First-principles data

Task: estimate the DFT (PBEsol) result for orthorhombic ordered Cd<sub>0.2</sub>Zn<sub>0.8</sub>S (Imm2).
Answer: calculated band gap 1.73 eV
As measured, Cd0.2Zn0.8S (alloy, F-43m) has a band gap of 3.25 eV (film, 190 nm, optical absorption).

Q: What does r2SCAN+SOC give for the (0001) surface of hexagonal MgAg<sub>3</sub> intermetallic (P6<sub>3</sub>/mmc) (7.1 Å thick film)?
A: The work function is 4.25 eV.

Q: What does hybrid DFT (HSE06) give for the (11-20) surface of trigonal CoAu<sub>2</sub>CuSn<sub>4</sub> intermetallic (P3m1) (6.2 Å thick film) (remark: doubtful: it includes the strain energy of another functional's geometry)?
A: The surface energy is 0.95 J/m².

Q: What does HSEsol give for the (101) surface of tetragonal Ti<sub>2</sub>Ni<sub>2</sub>Al intermetallic (P4/mbm) (9.6 Å thick film)?
A: The work function is 3.73 eV.

Task: estimate the DFT (r2SCAN) result for Pd<sub>Ba</sub><sup>0</sup> in tetragonal BaPd<sub>4</sub>Bi<sub>2</sub> intermetallic (P4<sub>2</sub>/mnm) (28-atom supercell).
Answer: density of states within about 0.4 eV of the Fermi level 0.551 states/eV per atom

Q: What does DFT (r2SCAN) give for NaCu3ZrTe2S2 (Cmm2)?
A: The energy of formation is -0.75 eV per atom.

Q: What does DFT (r2SCAN) give for orthorhombic niobium tungsten molybdenum silicide (Nb<sub>2</sub>WMoSi<sub>8</sub>) (Cmm2)?
A: The lattice constant a is 4.591 Å, the lattice constant b is 7.985 Å and the lattice constant c is 9.162 Å.

Task: estimate the mBEEF result for a neutral H vacancy in Ba2NH (R3m) (28-atom cell) (remark: doubtful).
Answer: calculated widest gap near the Fermi level 0.880 eV

Q: What does DFT (r2SCAN) give for orthorhombic La<sub>2</sub>PTe (Pmmn)?
A: The density of states within about 0.4 eV of the Fermi level is 0.396 states/eV per atom, the shear modulus (Hill average) is 36.45 GPa, the Young's modulus (Hill average) is 92.08 GPa, the Poisson's ratio (Hill average) is 0.263, the longitudinal speed of sound in a polycrystal is 4.407 km/s and the transverse speed of sound in a polycrystal is 2.498 km/s.

Task: estimate the HSE12s result for a neutral Zr vacancy (next to 4 Se and 2 Te) in Zr2Ti2Se5Te3 (P1) (36-atom cell).
Answer: density of states within about 0.4 eV of the Fermi level 0.233 states/eV per atom

Task: estimate the PBEsol+DMFT result for v<sub>Ga</sub><sup>0</sup> in tetragonal ScV<sub>2</sub>Ga<sub>4</sub> intermetallic (I4/mmm) (28-atom supercell).
Answer: largest lasting moment of a d shell in the paramagnet 0.524 μB and largest instantaneous moment of a d shell 1.995 μB

Q: What does DSH give for H<sub>O</sub> in γ-Ni<sub>2</sub>O<sub>4</sub>Si (dopant: H, 3.12%)?
A: The calculated widest gap near the Fermi level is 3.028 eV, the calculated gap between filled and empty levels is 3.028 eV, the net spin moment of the cell is 31 μB and the largest spin moment on one atom is 1.832 μB.